crystal  symmetry  system  experiment  functional  calculated E$_g$ [eV]
TiMo  Cmmm  (010) surface, 9.3 Å film  -  DFT (PBE)  0.00
(110)-oriented cubic ZnSe surface  -  8.0 Å thick layer  bulk ZnSe (zincblende, F-43m): band gap = 2.67 eV  PBE0@PBE  3.64
rutile SnO2  P42/mnm  (001) surface, 8.0 Å film  bulk SnO2 (rutile, P42/mnm): band gap = 3.8 eV (powder, UV-vis-NIR diffuse reflectance)  HSE06@PBE  2.21
Li1 Na1 S3  Cmc2$_1$  -  -  PBE0  2.81